* Ca2Ir2In (C2/c): DFT (r2SCAN) volume 22.4 Å³ per atom
* orthorhombic chromium disulfide (#58): DFT (PBE) volume 16.1 Å³ per atom
* γ-TiFeH2 (#65), without spin polarization: DFT (r2SCAN) volume 7.3 Å³ per atom; vs experimental value: TiFeH2 (P2/m): volume 7.78 Å³/atom (diffraction)
* rhombohedral BiCmBr6 (#146): HSE06+D3 volume 33.5 Å³ per atom
* monoclinic K2PH2 (#8): DFT (r2SCAN) volume 24.9 Å³ per atom
* tetragonal cobalt distannide (#140): DFT (r2SCAN) volume 18.1 Å³ per atom; vs experimental value: volume 18.42 Å³/atom (diffraction)
* monoclinic Na3Co2SiO6 (#12): DFT (r2SCAN) volume 9.3 Å³ per atom
* LiAgCdO2 (C2/m): r²SCAN+rVV10 volume 12.7 Å³ per atom